| compound | space group | case | method | result | experiment |
|---|---|---|---|---|---|
| monoclinic C7 Ta4 W1 Zr2 | Cm, #8 | - | PET-MAD-S 1.6 (machine-learned potential) | bulk modulus 255 GPa | - |
| rhombohedral Hf1 N5 Ti2 Zr2 | R-3m, #166 | - | SevenNet-l3i5 (machine-learned potential) | elastic constant C44 147.4 GPa | - |
| monoclinic S3 Se2 Zn5 | Cm, #8 | +3% uniaxial strain along [001] | PET-MAD-S 1.6 (machine-learned potential) | energy relative to the unstrained cell 6.126 meV/atom; uniaxial stress, positive in tension 3.209 GPa | - |
| wurtzite boron nitride | - | at 2 GPa | PBE | lattice constant a 2.548 Å; lattice constant c 4.214 Å; density 3.479 g/cm³; mean distance to the nearest neighbour 1.563 Å; shortest distance from N to its first shell of neighbours 1.563 Å; longest distance from N to its first shell of neighbours 1.578 Å | BN (w-BN, wurtzite-like, P63mc) at ambient pressure: density 3.49 g/cm³; BN (wurtzite, P63mc) at ambient pressure: a = 2.55 Å (300 K) |
| Fe2Co2Ni | I4mm | - | EAM (force field) | shear modulus (Hill average) 53.84 GPa; Young's modulus (Hill average) 145.6 GPa; elastic constant C11 181.2 GPa; elastic constant C12 153.9 GPa; elastic constant C13 156.1 GPa; elastic constant C33 187.5 GPa | - |
| orthorhombic Al1 Ga1 N1 Sb1 | Pmm2, #25 | - | SCAN | density of states within about 0.2 eV of the Fermi level 0.285 states/eV per atom; mean Fermi velocity 7.954 10⁵ m/s | - |
| hexagonal Al1 B2 N4 Sc1 | P-6m2, #187 | - | rev-vdW-DF2 | formation energy -0.15 eV per atom | - |
| trigonal Mg2 S1 Te1 | P3m1, #156 | - | PBEsol | lowest optical phonon at the zone centre (negative if imaginary) 59.80 cm⁻¹ | - |
| orthorhombic Co1 Fe1 | Cmmm, #65 | +2.25% uniaxial strain along [001] | PBEsol | lattice constant a 2.750 Å; lattice constant b 4.002 Å; lattice constant c 4.046 Å; density 8.560 g/cm³; mean distance to the nearest neighbour 2.428 Å; shortest distance from Fe to its first shell of neighbours 2.428 Å | unstrained Co1 Fe1 (phase not stated): density 8.3 g/cm³ (Permendur, nominal 50% Co) |
| tetragonal Hf1 O6 Pb2 Ti1 | P4mm, #99 | -1.5% biaxial strain in the (001) plane | MACE-MPA-0 (machine-learned potential) | energy relative to the unstrained cell 3.271 meV/atom; mean in-plane stress, positive in tension -2.174 GPa | - |
| Zr3N2O3 | Cmc21 | +1% biaxial strain in the (100) plane | MACE-MPA-0 (machine-learned potential) | volume 14.9 Å³ per atom | - |
| trigonal Ga3 In1 N4 | P3m1, #156 | -0.5% biaxial strain in the (0001) plane | PBEsol | calculated band gap 0.67 eV | In0.25Ga0.75N (alloy, wurtzite, P63mc): band gap 2.71 eV (film, spectroscopic ellipsometry) |